Formula & Symmetry & System & Theory & Average volume per atom [Å3/atom] & experiment \\
\hline
francium indium oxide FrInO₂ & I-42d, No. 122 & - & GGA-PBEsol & 21.3 & - \\
strontium osmium hydride Sr₂OsH₆ & Fm-3m, No. 225 & - & HSE & 12.2 & - \\
Mg2La2CuAgP4 & Cm & - & GGA-PBEsol & 20.7 & - \\
ordered Cs₁.₅Rb₀.₅AuP & Pm, No. 6 & - & LDA & 31.0 & - \\
SiZrCN & R3m, No. 160 & - & OFR2 & 10.3 & - \\
CSi₂ & I-4m2, No. 119 & - & GFN1-xTB (tight binding) & 14.3 & - \\
Ru2Cu2Zn3Cd & Fmmm & -1% biaxial strain in the (001) plane & AM05 & 13.2 & - \\
BaPb3Te4 & Cmmm & - & PET-OMAD-S (machine-learned potential) & 35.7 & - \\
TlPS3 & Immm & - & r²SCAN & 25.5 & volume 24.65 Å³/atom (diffraction) \\
Ag-Cu-Sn compound AgCu₂Sn & Amm2, No. 38 & - & SOGGA & 15.2 & - \\
ordered Mg₀.₅Hg₀.₅Te₀.₅Se₀.₅ & Pmm2, No. 25 & - & GGA-PBEsol & 30.6 & - \\
ordered ZrGeTe₀.₅Se₀.₅ & P4mm, No. 99 & - & SG4 & 19.9 & - \\
NbFeSb half-Heusler & - & (001)-plane biaxial strain: -1% & GGA-PBEsol & 16.8 & - \\
ordered InP₀.₅As₀.₅ & I-42d, No. 122 & - & LDA & 25.8 & - \\
copper zirconium sulfide Cu₄ZrS₄ & I-42m, No. 121 & (110)-plane biaxial strain: +0.8% & r²SCAN & 18.5 & - \\
LaBiSc2O6 & R3 & - & r2SCAN+D3(BJ)-ATM & 13.4 & - \\
GeSi₅ & P3m1, No. 156 & - & revTPSS & 20.6 & - \\
W3TiN4 & Pm & - & r2SCAN+SOC & 11.5 & - \\
La2PtCuC & P4/mmm & - & r²SCAN & 22.2 & - \\
lithium magnesium tin selenide Li₂MgSnSe₄ & I-4, No. 82 & - & r²SCAN & 25.8 & - \\
W₂CrSi₂C₅ & P3m1, No. 156 & - & GGA-PBEsol & 11.3 & - \\
Ti-Ir-Cu compound TiIrCu & Cmcm, No. 63 & at 7.5 GPa & PET-OMAD-S (machine-learned potential) & 13.2 & - \\
MgHg2Zn4O7 & R3m & - & GGA-PBEsol & 13.1 & - \\
Pd4Se & P-421c & - & GGA-PBEsol & 15.3 & - \\